formula  space group  case  functional  remark  cell volume per atom [Å³ per atom]  experiment
Cu  Fm-3m  -  GFN1-xTB (tight binding)  -  14.0  volume 11.79 Å³/atom (293 K, diffraction)
NaInSe2  R-3m  -  DFT (PBEsol)  -  23.8  volume 23.79 Å³/atom (diffraction)
ordered Hf0.5Ti0.5SiO4  Pm  -1% biaxial strain parallel to (001)  PET-MAD-S 1.6 (machine-learned potential)  -  9.5  -
ordered Ta0.5Nb0.5WSe4  P-6m2  -  GFN1-xTB (tight binding)  -  18.4  -
Zr4CAs4  I4/mmm  external pressure of 6 GPa  MACE-MPA-0+D3(BJ) (machine-learned potential)  -  23.8  -
WTiS4  Imma  external pressure of 20 GPa  PET-MAD-S 1.6 (machine-learned potential)  -  15.3  -
Li5TaO5  C2/m  +0.75% axial strain in the [100] direction  rVV10  -  10.0  -
zinc blende Si0.5Sn0.5  -  external pressure of 2 GPa  DFT (PBEsol)  -  26.1  -
V2NbMoO8  Cmmm  +0.8% uniaxial strain along [001]  PET-OMat-S (machine-learned potential)  doubtful: it relaxed to a cell whose proportions differ from the given one's by over 8%  11.4  -
tetragonal WO3  P4/nmm  -1.5% biaxial strain parallel to (100)  r2SCAN meta-GGA  -  13.7  unstrained WO3 (P4/nmm): volume 13.83 Å³/atom (diffraction)
BaPbTi2O6  P4mm  -  WC  doubtful: it relaxed to a cell whose proportions differ from the given one's by over 8%  12.5  -
rock-salt RbF  Fm-3m  -  r2SCAN meta-GGA  -  22.4  volume 22.43 Å³/atom (diffraction)
PbHgS2  R-3m  external pressure of 6 GPa  r2SCAN meta-GGA  -  21.9  -
Mn6IrNiN2  P4/mmm  external pressure of 2.5 GPa  MACE-MPA-0 (machine-learned potential)  -  10.7  -
half-Heusler IrMnSb  -  -  DFT (PBEsol)  -  18.3  -
CaZnO2  R-3m  -  MACE-MPA-0 (machine-learned potential)  -  12.0  -